{"formula": "CdO", "sg": "P42/mmc, #131", "experimental value": "CdO (Fm-3m): volume 12.94 Å³/atom (diffraction)", "xc": "PBEsol", "atomic volume [Å3/atom]": 16}
{"formula": "Co2Pt", "sg": "P-3m1", "case": "+2% biaxial strain in the (0001) plane, other dimensions held", "xc": "r2SCAN", "mean density of states in a window of roughly ±0.2 eV centred on EF [states/eV per atom]": 0.760, "Fermi velocity averaged over the Fermi surface [10⁵ m/s]": 4.187, "spin polarisation near the Fermi level [%]": -60.51, "largest atomic spin magnetic moment [μB]": 2.098}
{"formula": "W2Co8NiGa", "sg": "P3m1, #156", "xc": "MACE-MPA-0 (machine-learned potential)", "bulk modulus B [GPa]": 212}
{"formula": "Co5Pd3", "sg": "R3m, #160", "xc": "PBEsol", "atomic volume [Å3/atom]": 12}
{"formula": "C4H4GaI3N2", "sg": "P-1, #2", "case": "at 4 gigapascals", "experimental value": "C4H4GaI3N2 (P-1) at ambient pressure: volume 19.56 Å³/atom (123 K, diffraction)", "xc": "LDA", "atomic volume [Å3/atom]": 15}
{"formula": "KPdF6", "sg": "R-3m, #166", "xc": "r2SCAN", "a [Å]": 7.415, "c-axis length [Å]": 7.191, "calculated density [g/cc]": 3.776, "mean nearest-neighbour (NN) spacing [Å]": 1.994, "smallest first-neighbour distance of potassium [Å]": 2.764, "maximum first-shell K–neighbour separation r_max [Å]": 2.907}
{"formula": "KMg2Zn2Bi3", "sg": "R-3m, #166", "xc": "r2SCAN", "formation energy per atom [eV/atom]": -0.3}
{"formula": "KHI2", "sg": "R-3m, #166", "xc": "HSE06", "calculated lowest direct bandgap [eV]": 4.750, "Hill shear modulus [GPa]": 1.26, "E_VRH [GPa]": 3.56, "elastic stiffness constant C11 [GPa]": 7.82, "elastic stiffness constant C12 [GPa]": 5.51, "elastic stiffness constant C13 [GPa]": 6.90}
{"formula": "Mo2Co5Rh", "sg": "Amm2, #38", "xc": "rev-vdW-DF2", "remark": "doubtful: it includes the strain energy of another functional's geometry", "formation energy per atom [eV/atom]": -0.1}
{"formula": "Ba3SeO6", "sg": "R-3, #148", "xc": "SevenNet-l3i5 (machine-learned potential)", "remark": "without LO-TO splitting", "highest optical phonon frequency at Γ [1/cm]": 649}
{"formula": "CsGaBr6", "sg": "P1", "xc": "HSEsol", "remark": "doubtful", "directionally averaged hole effective mass (harmonic mean) [m₀]": 1.791}
{"formula": "Fe2Pd3Au", "sg": "P4/mmm", "case": "spins alternating (110) planes", "xc": "OFR2", "remark": "doubtful: it includes the strain energy of another functional's geometry", "relative energy vs. the run started from ferromagnetic order [meV per Fe atom]": 147.8}
{"formula": "NaRuS2", "sg": "P-3m1, #164", "xc": "HSE06", "bulk modulus B [GPa]": 74}
{"formula": "Hf2NbFe4Ge4", "sg": "Immm", "xc": "MACE-MPA-0 (machine-learned potential)", "atomic volume [Å3/atom]": 15}
{"formula": "VCu6In", "sg": "P4/mmm, #123", "xc": "PBEsol", "remark": "not the ground state", "magnetic moment [μ_B/atom]": 0.2}
{"formula": "BaTi2SnO6", "sg": "P4/mmm, #123", "xc": "r²SCAN+rVV10", "remark": "doubtful: it includes the strain energy of another functional's geometry", "formation energy per atom [eV/atom]": -3.0}
{"formula": "NbMoWPt2Si6", "sg": "P1", "case": "P1 order with 100% unlike pairs", "xc": "PET-MAD-S 1.6 (machine-learned potential)", "formation energy per atom [eV/atom]": -0.3}
{"formula": "LuF3", "sg": "Pm-3m, #221", "case": "-1.2% [001] uniaxial strain", "experimental value": "unstrained LuF3 (Pnma): density 8.33 g/cm³ (given as specific gravity)", "xc": "PBEsol", "calculated density [g/cc]": 5.014, "mean nearest-neighbour (NN) spacing [Å]": 2.121, "smallest first-neighbour distance of fluorine [Å]": 2.108, "maximum first-shell F–neighbour separation r_max [Å]": 2.134, "average transverse strain [%]": 0.064}
{"formula": "KCuPS4", "sg": "I-4, #82", "xc": "r2SCAN", "remark": "doubtful", "effective mass of electrons [m₀]": 1.21}
{"formula": "Zr3TiC2Sn2", "sg": "P3m1", "case": "+2.4% uniaxial strain along [11-20]", "xc": "PBEsol", "mean density of states in a window of roughly ±0.2 eV centred on EF [states/eV per atom]": 0.432, "strain energy per atom [meV/atom]": 5.359, "uniaxial stress (+ tensile, − compressive) [GPa]": 4.337}
{"formula": "GaAl3SbPAs2", "sg": "Imm2, #44", "case": "Imm2 site ordering, fraction of unlike pairs = 50%", "xc": "HSE06", "atomic volume [Å3/atom]": 24}
{"formula": "Tl2FeSe2", "sg": "Ibam, #72", "xc": "HISS", "remark": "not the ground state", "atomic volume [Å3/atom]": 29}
{"formula": "L12 SnNi3", "xc": "LDA", "bulk modulus B [GPa]": 210}
{"formula": "Cd4Zn4Se7Te", "sg": "P3m1, #156", "xc": "Stillinger-Weber (force field)", "Hill shear modulus [GPa]": 27.99, "E_VRH [GPa]": 72.65, "elastic stiffness constant C11 [GPa]": 110.0, "elastic stiffness constant C12 [GPa]": 45.12, "elastic stiffness constant C13 [GPa]": 35.24, "elastic stiffness constant C33 [GPa]": 91.28}